Calculated properties

We ran Boltzmann equation in the hybrid HSE06 on MgAl$_{10}$O$_{16}$ (space group R3m) (temperature: 300, grain: 20) and found that its HSE06-BTE ⟨κ$_{l}$⟩ at 300 K is 25.39 W/m·K, its lattice contribution to the thermal conductivity at 300 K, minimized over direction (Boltzmann equation, HSE06 hybrid functional) is 24.74 W/m·K, its lattice thermal conductivity anisotropy ratio κ$_{max}$/κ$_{min}$ at 300 K (BTE, HSE06) is 1.04, its HSE06-BTE average phonon linewidth normalized by frequency at 300 K is 0.83 %, its relative coherence contribution to the lattice thermal conductivity at 300 K (BTE, HSE06) is 6.19 % and its average lattice thermal conductivity at 300 K for a grain size of 20 nm (HSE06) is 6.3 W/m·K. We ran r²SCAN+rVV10 on (SF$_{3}$)(BF$_{4}$) (space group Cmc2$_{1}$) and found that its net magnetic moment μ is 0.00 μ_B/atom. When AgMgF5 (space group C2/c) (wavelength: 193) is calculated with HSE06 with independent particles, at long wavelengths, the n(0) (HSE06, IPA) is 1.64 and the static-limit birefringence Δn(0) at the HSE06 independent-particle level is 0.316. We ran r²SCAN+U on K$_{3}$NaNi$_{2}$O$_{4}$ (space group C2/m) and found that its heat of formation is -1.26 eV atom⁻¹. When MoBO3 (space group R-3c) (temperature: 300, mass of: Mo, mass: 45.0) is calculated with Boltzmann equation in r²SCAN, with Mo's mass set to 45 (remark: without scattering by spins), the r2SCAN lattice thermal conductivity κ$_{lat}$ in the b direction at 300 K from the Boltzmann transport equation with one element's mass altered is 39.51 W/m·K and the κ$_{L}$ along c at 300 K (r2SCAN BTE, mass of one atomic species changed) is 37.52 W/m·K. We ran r²SCAN on SmNbO$_{4}$ (space group C2/c) and found that its modulus of rigidity is 57 GPa and its Young modulus is 151 GPa. We ran Boltzmann equation in r²SCAN+rVV10, with W's mass set to 96 on ordered W$_{0.5}$Mo$_{0.5}$S$_{2}$ (space group P-6m2) (temperature: 300, mass of: W, mass: 96.0) and found that its Tr(κ$_{ph}$)/3 at T = 300 K from the phonon Boltzmann equation at the r2SCAN level, with one atomic species assigned a different mass is 79.40 W/m·K, its lattice thermal conductivity along the most conductive direction at 300 K (BTE, r2SCAN, atomic mass of one element changed) is 117.40 W/m·K, its lowest directional κ$_{L}$ at 300 K (r2SCAN, phonon BTE, mass of one element altered) is 3.42 W/m·K, its lattice thermal conductivity anisotropy κ$_{max}$/κ$_{min}$ at 300 K with one element's mass changed (BTE, r2SCAN) is 34.29, its isotopically pure average lattice thermal conductivity at 300 K (r2SCAN, BTE, one element's mass changed) is 88.49 W/m·K and its average frequency-normalised phonon broadening at 300 K from Boltzmann transport in r2SCAN with a modified mass for one element is 0.20 %. We ran r²SCAN on Ti4Be5Si3 (space group Amm2) and found that its heat of formation is -0.49 eV atom⁻¹. When Cs2Nb(O2)F5 (space group Fmm2) is calculated with the Bethe-Salpeter equation for an X-ray absorption spectrum (on r²SCAN's bands), the X-ray absorption cross section at the first maximum of the oxygen K edge from the Bethe–Salpeter equation is 6.33 Mb. When BaYbF4 (space group I41/amd) is calculated with HSE, the computed band gap is 2.16 eV. We ran r²SCAN on Rb2KAg9Au6 (space group Pnma) and found that its cell volume per atom is 23.9 Å³ per atom. We ran r²SCAN on FeN (space group F-43m) and found that its cell volume per atom is 10.9 Å³ per atom. In experiments on FeN (F-43m), the volume is 9.99 Å³/atom (diffraction). When MgSnP$_{2}$ (space group P-4m2) is calculated with r²SCAN+rVV10, the net magnetic moment μ is 0.00 μ_B/atom. When CdBe$_{3}$Te$_{4}$ (space group P-4m2) is calculated with DD-r²SCANH with spin-orbit coupling, the computed band gap is 2.61 eV. When ZnInNS (space group P3m1) is calculated with r²SCAN+rVV10, the D$_{calc}$ is 5.44 g cm⁻³, the energy relative to the most stable decomposition products is 50 meV/atom and the energy of cohesion is 3.56 eV atom⁻¹. When the (01-12) surface of MgRhGa (space group P-3m1) is calculated with r²SCAN, the work function φ is 4.16 eV. When Be$_{18}$Al$_{3}$CrO$_{24}$ (space group P-31m) is calculated with r²SCAN+U, with HSE06's ε∞, the frequency of the highest optical mode at the Γ point (LO–TO splitting included) is 1098 cm-1 and the Reststrahlen band width (Re ε < 0) within 770–1250 cm⁻¹ is 248 cm-1. We ran r²SCAN on CdSiAs2 (space group Pna21) and found that its net magnetic moment μ is 0.00 μ_B/atom. We ran HSE on BaY$_{4}$Si$_{5}$O$_{17}$ (space group P2$_{1}$/m) and found that its computed smallest valence-to-conduction band separation at the same k-point is 6.68 eV, its D$_{calc}$ is 4.16 g cm⁻³ and its energy relative to the most stable decomposition products is 0 meV/atom. We ran r²SCAN on KInSn$_{2}$Ge$_{3}$ (space group Cmc2$_{1}$) and found that its D$_{calc}$ is 5.21 g cm⁻³, its energy of cohesion is 3.20 eV atom⁻¹ and its total density of states (TDOS) at E$_{F}$ is 0.011 per eV per atom. We ran r²SCAN+rVV10 on HfNbONS$_{2}$ (space group P2$_{1}$) and found that its D$_{calc}$ is 6.89 g cm⁻³, its energy relative to the most stable decomposition products is 55 meV/atom and its energy of cohesion is 6.49 eV atom⁻¹. We ran AMSET (on r²SCAN's bands) on Ba$_{3}$Bi$_{2}$O$_{6}$ (space group I4/mmm) and found that its photodiode electron mobility μ$_{n}$ is 15.8 cm²/Vs and its hole mobility in the photodiode is 78.0 cm²/Vs. We ran r²SCAN+rVV10 on Rb$_{2}$PbCl$_{2}$F$_{2}$ (space group Pnma) and found that its cell volume per atom is 26.4 Å³ per atom. We ran HSE on TiSn$_{2}$O$_{4}$ (space group P4$_{2}$/mbc) and found that its net magnetic moment μ is 0.00 μ_B/atom.